Simulation summary

r²SCAN run on PuRu (#221), +2.4% uniaxial strain along [110] (remark: doubtful) finished: volume = 19.7 Å³/atom; vs measured: unstrained PuRu (Pm-3m): volume = 19.03 Å³/atom (diffraction)
HSE06 run on ZrIr7 (#225) finished: density of states within about 0.2 eV of the Fermi level = 0.440 states/eV per atom
GGA-PBEsol run on KGdSeS (#10) finished: formation energy = -1.84 eV/atom
HSE06 run on SrPb2SnTe3S (#6), -1% uniaxial strain along [100] finished: volume = 33.4 Å³/atom